| Compound | Symmetry | System | lab value | Functional | Remark | Result |
|---|---|---|---|---|---|---|
| Pt₃Se₄Te₂ | C2/m | - | - | r²SCAN+D3(BJ) | - | unit cell dimension a 6.657 Å; unit cell dimension b 11.53 Å; lattice parameter c 5.211 Å; calculated density 9.602 g/cm^3; avg. NN distance rNN 2.564 Å; lattice angle β of the conventional cell 90.92 degrees |
| IrSr₂H₅ | I4mm | - | - | r2SCAN meta-GGA | - | ΔEf -0.70 eV atom⁻¹ |
| Al₂Hf₃B₄ | R32 | - | - | OFR2 | - | ΔEf -0.54 eV atom⁻¹ |
| Zr₃MgP | Pm3̄m | - | - | MS-PBEl | - | mean atomic volume 23.7 A^3/atom |
| AlB₃N₄ | P4̄3m | -1.5% [111] uniaxial strain | - | DFT-LDA | - | mean atomic volume 6.8 A^3/atom |
| Ti₂W₂Ta | I4/mmm | - | - | GGA-PBEsol | without LO-TO splitting | ω_max(Γ) 248 cm-1 |
| IrTi₅ | Cmmm | - | - | r²SCAN-L | - | mean atomic volume 16.3 A^3/atom |
| β-V₂O₅ | P2₁/m | +1.2% [100] uniaxial strain | unstrained V2O5 (orthorhombic alpha-V2O5, Pmmn): optical gap 2.47 eV (powder, UV-Vis absorption) | rVV10 | - | calculated VBM–CBM gap 1.46 eV |